Computed values

tetragonal tungsten disilicide(110) (No. 139), 9.1 Å film by GGA-PBEsol (remark: doubtful: it includes the strain energy of another functional's geometry) → surface energy per unit area 2.53 J/m²
CsSrBr3 (cesium strontium bromide) (No. 62), (100) surface, 12.6 Å film by PET-OMAD-S (machine-learned potential) → surface energy per unit area 0.20 J/m²
ordered Si1.5Sn0.5C(11-20) (No. 156), 5.3 Å film by rev-vdW-DF2 (remark: doubtful: it includes the strain energy of another functional's geometry) → surface energy per unit area 0.92 J/m²
Pb5S4Se (R-3m), (11-20) surface, 6.3 Å film by GGA-PBE (remark: doubtful: it includes the strain energy of another functional's geometry) → surface energy per unit area 0.54 J/m²
rock salt calcium selenide(110), 10.4 Å film by MS2 (remark: doubtful: it includes the strain energy of another functional's geometry) → surface energy per unit area 0.90 J/m²
LiCuBr2(100) (No. 31), 4.0 Å film by DFT-LDA (remark: doubtful: it includes the strain energy of another functional's geometry) → surface energy per unit area 0.31 J/m²
ZrO2 (Pca21), (100) surface, 10.5 Å film by SevenNet-l3i5+D3(BJ) (machine-learned potential) (remark: doubtful: the cells may differ in a second way, such as a distortion that only some of them made, so their differences needn't come from the stated change) → surface energy per unit area 1.51 J/m²; vs observed: ZrO2 (monoclinic, P21/c): mean surface energy = 2.9 J/m² (surface enthalpy, hydrated surface, averaged over facets, calorimetry on nanoparticles)
CuPt-ordered Ga0.5Al0.5As(11-20) (No. 160), 8.0 Å film by DFT-LDA → surface energy per unit area 0.84 J/m²
Al2O3 (alumina) (No. 152), (0001) surface, 11.0 Å film by DFT-LDA (remark: doubtful: it includes the strain energy of another functional's geometry) → surface energy per unit area 1.63 J/m²; vs observed: Al2O3 (phase not stated): mean surface energy = 0.9 J/m²
PtNiGeSi(010) (No. 26), 12.0 Å film by GGA-PBE → surface energy per unit area 1.63 J/m²
In2CO(11-20) (No. 160), 7.4 Å film by WC (remark: doubtful: it includes the strain energy of another functional's geometry) → surface energy per unit area 1.04 J/m²
NaCl-type tin selenide(001), 12.0 Å film by r²SCAN → surface energy per unit area 0.10 J/m²
B2 RuTi (Pm-3m), (110) surface, 8.6 Å film by PET-OMAD-S (machine-learned potential) → surface energy per unit area 2.61 J/m²
Pd5PtGe3 (Amm2), (010) surface, 5.8 Å film by vdW-DF-cx (remark: doubtful: it includes the strain energy of another functional's geometry) → surface energy per unit area 1.74 J/m²
ordered Ta0.4Nb0.6N(010) (No. 38), 7.4 Å film by WC (remark: doubtful: it includes the strain energy of another functional's geometry) → surface energy per unit area 3.51 J/m²
ordered Ga0.25Al0.75Sb(11-20) (No. 160), 4.4 Å film by GGA-PBE → surface energy per unit area 0.43 J/m²
Li4PH(001) (No. 88), 9.0 Å film by WC (remark: doubtful: it includes the strain energy of another functional's geometry) → surface energy per unit area 0.73 J/m²
Sr2ZrSnO6(100) (No. 127), 8.7 Å film by r²SCAN → surface energy per unit area 1.31 J/m²
Pt2Rh(0001) (No. 164), 6.8 Å film by PET-OMat-S (machine-learned potential) → surface energy per unit area 1.35 J/m²
In3GaSb4 (Cm), (010) surface, 6.9 Å film by vdW-DF-cx (remark: doubtful: it includes the strain energy of another functional's geometry) → surface energy per unit area 0.54 J/m²
In3Al2As2Sb3(11-20) (No. 160), 4.4 Å film by revPBE+D3(BJ) (remark: doubtful: it includes the strain energy of another functional's geometry) → surface energy per unit area 0.62 J/m²
Na (sodium) (No. 194), (0001) surface, 15.5 Å film by r2SCAN+D3(BJ) → surface energy per unit area 0.29 J/m²; vs observed: Na (Im-3m): mean surface energy = 0.234 J/m² (estimated from the liquid's surface energy at the melting point)
MoP (molybdenum phosphide) (No. 194), (10-10) surface, 11.1 Å film by DFT-LDA (remark: doubtful: it includes the strain energy of another functional's geometry) → surface energy per unit area 1.81 J/m²
Ge2SiC(11-20) (No. 156), 3.5 Å film by PET-OMat-S (machine-learned potential) → surface energy per unit area 0.52 J/m²